r2SCAN run on Na3La3Sn2Ge (Pmc21) finished: mass density = 5.01 g/cm3, E_coh = 3.42 eV per atom, total DOS at the Fermi energy = 0.09 per eV per atom
r²SCAN+U run on scheelite CrErO4 finished: bulk modulus B = 166 GPa
PBE run on TbTm2NbO7 (Cm) finished: cell volume per atom = 13.3 Å3/atom
G0W0 with spin-orbit coupling run on SiOI2 (Cmc21, #36) finished: theoretical bandgap = 5.85 eV
r²SCAN+U run on MnF2 (Pa-3) finished: highest magnetic moment on any atom = 4.30 μB, saturation magnetization = 0.00 T, FM stabilisation energy against the most favourable competing order = -14 meV per magnetic atom [experimental value: MnF2 (rutile, P42/mnm): ordered moment 5 μB (for Mn)]
r2SCAN run on Fe4SrO7 (P312, #149) finished: highest magnetic moment on any atom = 3.86 μB, saturation magnetization = 0.00 T, FM stabilisation energy against the most favourable competing order = -415 meV per magnetic atom
r2SCAN run on IrFe3Y2 (R-3m, #166) finished: mass density = 8.69 g/cm3, energy above the convex hull of competing phases = 49 meV per atom, E_coh = 5.23 eV per atom, total DOS at the Fermi energy = 0.40 per eV per atom
r²SCAN+U+rVV10 run on dicalcium ferrite (C2, #5) finished: magnetic moment per atom = 0.00 Bohr magnetons per atom
r²SCAN+rVV10 run on HoSBr (Pmmn) finished: mass density = 5.37 g/cm3, energy above the convex hull of competing phases = -7 meV per atom [experimental value: density 5.28 g/cm³ (FeOCl type, X-ray density)]
HSE06 run on Hg4F9 (R-3m, #166) finished: theoretical smallest direct band-gap energy Eg,dir = 2.17 eV
PBE run on TlPdLu (P-62m, #189) finished: mass density = 12.32 g/cm3, energy above the convex hull of competing phases = 37 meV per atom, E_coh = 3.89 eV per atom, total DOS at the Fermi energy = 0.79 per eV per atom
r²SCAN+U run on Ti3K2Cs2F13 (P4/mmm, #123) finished: theoretical bandgap = 2.05 eV
r2SCAN run on Li3AsF6 (P-1, #2) finished: mass density = 3.07 g/cm3, E_coh = 4.05 eV per atom
HSE06 run on Mg4KP3 (R-3m, #166) finished: theoretical bandgap = 1.93 eV
HSE06 run on SrZn2OS2 (Pmn21) finished: theoretical bandgap = 3.51 eV
r2SCAN run on SnGaIr3S2 (R-3m, #166) finished: magnetic moment per atom = 0.00 Bohr magnetons per atom
r²SCAN+U+rVV10 run on CoSrO2 (I-42d, #122) finished: enthalpy of formation = -2.06 eV per atom
r²SCAN+U run on Li2La2Ti3O10 (I4/mmm) finished: cell volume per atom = 11.5 Å3/atom
PBE run on ErO2H2Cl (P21/m, #11) finished: cell volume per atom = 12.1 Å3/atom [experimental value: volume 11.92 Å³/atom (140 K, diffraction)]
r2SCAN run on Ba3La2Al2O11 (I4mm, #107) finished: enthalpy of formation = -2.98 eV per atom
PBE run on SrLaCu2O4 (I4/mmm) finished: cell volume per atom = 13.6 Å3/atom
r²SCAN+rVV10 run on GaAgCs2Br6 (R-3m, #166) finished: cell volume per atom = 31.8 Å3/atom
r2SCAN run on ThRe2Si2 (I4/mmm) finished: cell volume per atom = 17.8 Å3/atom
r2SCAN run on BiB2O3F3 (P1) finished: magnetic moment per atom = 0.00 Bohr magnetons per atom
r2SCAN run on Si5TeO12 (C2, #5) finished: cell volume per atom = 15.6 Å3/atom
r2SCAN run on La4Ba3O9 (R3, #146) finished: enthalpy of formation = -3.31 eV per atom
r2SCAN run on cadmium fluoride (P42/mnm, #136) finished: enthalpy of formation = -2.45 eV per atom [experimental value: CdF2 (Fm-3m): formation enthalpy -172.5 kcal/mol]
r²SCAN+rVV10 run on TcAgF7 (P-1, #2) finished: highest magnetic moment on any atom = 0.98 μB, saturation magnetization = 0.00 T
r²SCAN+rVV10 run on Zr2Sc3NaK2O10 (Cm, #8) finished: enthalpy of formation = -3.29 eV per atom
r2SCAN run on Ag4La4O9 (Cm, #8) finished: cell volume per atom = 17.9 Å3/atom
r2SCAN run on AlLi2BO4 (I-4, #82) finished: theoretical bandgap = 6.85 eV
HSE06 run on TaSrLiO4 (P4/nmm, #129) finished: theoretical smallest direct band-gap energy Eg,dir = 3.96 eV